Simulation summary

Cs4SiGeS6 (space group Cm) by optB88-vdW -> V/N 33 A^3/atom
TaMg5O6 (space group C2/m) by DFT-PBEsol (remark: doubtful: a missing or small moment may come from starting with too little spin, or none) -> V/N 10 A^3/atom
Al3Ga2P3Sb2 (space group R3m) by DFT-HSE06 -> V/N 24 A^3/atom
titanium monosilicide (space group Fm-3m) by DFT-HSE06 -> V/N 16 A^3/atom
LiBSiO4 (space group I-4) by MACE-MPA-0+D3(BJ) (machine-learned potential) -> V/N 9 A^3/atom [experimental value: volume 9.29 Å³/atom (diffraction)]
RuCo2Ni2 (space group R-3m) by DFT-PBEsol -> V/N 11 A^3/atom
GaMn2Ti (space group Fm-3m), +1.2% biaxial strain in the (001) plane by DFT-PBEsol (remark: doubtful) -> V/N 13 A^3/atom
CsCuCl2 (space group R-3m) by MACE-MPA-0 (machine-learned potential) -> V/N 45 A^3/atom
Bi2Te2Se (space group P2_1/m) by DFT-PBEsol -> V/N 32 A^3/atom
BiInSe2 (space group R3m) by SevenNet-l3i5 (machine-learned potential) -> V/N 31 A^3/atom
cubic boron phosphide, +2% uniaxial strain along [110] by BLYP -> V/N 12 A^3/atom [experimental value: unstrained BP (F-43m): volume 11.68 Å³/atom (diffraction)]
HgAgPTe4 (space group Pc) by DFT-PBEsol -> V/N 29 A^3/atom
NaK3N4Cl2 (space group Cm) by PET-MAD-S 1.6 (machine-learned potential) -> V/N 22 A^3/atom
YClBr2 (space group C2/m), +0.75% biaxial strain in the (001) plane by PET-MAD-S 1.6+D3(BJ) (machine-learned potential) -> V/N 34 A^3/atom
LaNaOSe (space group P4/nmm) by BEEF-vdW -> V/N 22 A^3/atom
Pt5AlSi (space group P4/mmm) by DFT-PBEsol -> V/N 15 A^3/atom
Hg2SSe (space group I41/amd), at 2 GPa by DFT-PBEsol -> V/N 21 A^3/atom
Li3LuAs2 (space group P-3m1) by DFT-PBEsol -> V/N 16 A^3/atom
Ruddlesden–Popper Ta2SrK2O7, at 3 GPa by DFT (LDA) -> V/N 13 A^3/atom [experimental value: Ta2SrK2O7 (I4/mmm) at ambient pressure: volume 14.42 Å³/atom (diffraction)]
SnPb2O4 (space group P1) by rev-vdW-DF2 -> V/N 18 A^3/atom
AuPtSr4 (space group P-1) by DFT-PBEsol -> V/N 39 A^3/atom
Zn3HfMg2 (space group P4/mmm) by MS1 -> V/N 17 A^3/atom
HgPb4STe4 (space group R3m) by DFT-HSE06 -> V/N 42 A^3/atom
Sn2GeSi5 (space group Cmm2) by DFT-PBEsol -> V/N 24 A^3/atom
TiCrSn2O8 (space group Immm) by DFT-PBEsol -> V/N 11 A^3/atom
Nb4Ta3 (space group I4/mmm), -2.4% biaxial strain in the (001) plane by WC -> V/N 17 A^3/atom
Ag2AcBS4 (space group I222) by DFT-PBEsol -> V/N 19 A^3/atom
Zn3HfLi2 (space group P4/mmm) by DFT-r2SCAN -> V/N 15 A^3/atom
HfMgAsP (space group P2/m) by DFT (LDA) -> V/N 19 A^3/atom
Sn2GeSi (space group Pmm2), at 2 GPa by DFT-r2SCAN -> V/N 27 A^3/atom
Zr2WHfC4 (space group Pmmm) by optPBE-vdW -> V/N 12 A^3/atom
HgPb4S3Se2 (space group I4mm) by DFT-HSE06 -> V/N 27 A^3/atom